Formula & Symmetry & Case & Functional & Remark & Result & measured \\
\hline
Zn$_2$Sn$_2$SbP$_3$ & C2 & - & a photovoltaic cell's simulation (drift-diffusion, with HSE06's gap and AMSET on r²SCAN's bands) & - & power conversion efficiency under 638 nm laser illumination 25.7 %; fill factor (FF) under a 638 nm laser 78 %; J$_{sc}$/P$_{in}$ (638 nm laser) 511 mA/W; V$_{oc}$ under 638 nm laser irradiation 0.65 V & - \\
Mn$_6$ZnGeN$_2$ & P4/mmm & - & r²SCAN & - & average volume per atom 12.6 Å^3/atom & - \\
Y$_{11}$Rh$_4$In$_9$ & Cmmm & - & r²SCAN & - & average volume per atom 24.3 Å^3/atom & - \\
As2Te2S & C2/m & (401) surface & r²SCAN+rVV10 & - & surface energy per unit area 0.21 J/m2 & - \\
ordered Hg$_{0.2}$Cd$_{0.8}$S & R3m & - & r²SCAN & - & magnetization M 0.00 μ_B/atom & - \\
NiPtGe$_2$ & P2$_1$/m & - & r²SCAN & - & B$_0$ 155 GPa & - \\
Ca$_2$Al$_2$Sn$_2$O$_9$ & Pbcn & - & r²SCAN+rVV10 & - & G 67 GPa; elastic modulus 173 GPa & - \\
Cs$_2$Te$_2$ & P6$_3$/mmc & - & r²SCAN & - & average volume per atom 53.3 Å^3/atom & - \\
Ba$_2$CeMnO$_5$ & Imma & - & r²SCAN+U & - & magnetization M 0.00 μ_B/atom & - \\
Li$_7$W$_5$O$_{16}$ & P1 & - & r²SCAN+U & - & B$_0$ 92 GPa & - \\
spinel cobalt manganite & - & - & r²SCAN+U & the magnetic order is undecided & maximum atomic magnetic moment μ$_{max}$ 3.33 μ_B; saturation magnetization 0.00 T; energy of the lowest non-ferromagnetic order relative to the ferromagnetic state -57 meV per magnetic atom & CoMn2O4 (spinel): saturation moment per atom = 0.014 μB (4 K) \\
Y$_3$RuGe$_2$ & Pnma & - & r²SCAN & - & B$_0$ 80 GPa & - \\
Th$_2$Cu$_2$Sn(201) surface & P4/mbm & - & r²SCAN+rVV10 & - & surface energy per unit area 1.38 J/m2 & - \\
Pt5AgSi & P4/mmm & - & r²SCAN & - & B$_0$ 218 GPa & - \\
ZrCoSn & P-62m & - & r²SCAN & - & E$_f$ -0.44 eV per atom & - \\
Hf2Ga & I4/mcm & - & r²SCAN & - & average volume per atom 19.6 Å^3/atom & volume = 19.74 Å³/atom (diffraction) \\
In$_5$SnSb$_3$Te & P1 & - & HSE06 & - & calculated direct band gap 0.31 eV & - \\
tolovkite (IrSbS) & P2$_1$3 & - & r²SCAN & - & magnetization M 0.00 μ_B/atom & - \\
TiSe & Pnma & - & r²SCAN & - & average volume per atom 17.6 Å^3/atom & volume = 17.56 Å³/atom (diffraction) \\
CaCu$_2$S$_2$ & P$\bar{3}$m1 & - & the RPA on formation and cohesion (on r²SCAN's orbitals) & - & compound formation energy from RPA total energies -1.12 eV per atom; RPA cohesive energy 3.83 eV per atom & - \\
CaVO$_2$ & R$\bar{3}$m & gap: HSE06, wavelength: 589, thickness: 500 & r²SCAN+U with independent particles and HSE06's gap, where absorption reaches 1 per μm & by direct transitions alone, 0.08 eV above the indirect gap & optical absorption edge taken at α = 1 μm⁻¹ 3.43 eV & - \\
Ga$_2$GeS & I$\bar{4}$2d & - & HSE06 & - & calculated direct band gap 1.57 eV; calculated band gap with SOC 1.54 eV & - \\
Ba2BeN2 & I4/mmm & - & r²SCAN & - & average volume per atom 20.4 Å^3/atom & - \\
ScAlCO & P63mc & - & AFQMC on cohesion (with the RPA's size correction) & - & cohesive energy from auxiliary-field quantum Monte Carlo 6.379 eV per atom; correlation fraction of the cohesive energy (E$_{coh}$^corr/E$_{coh}$) 31 % & - \\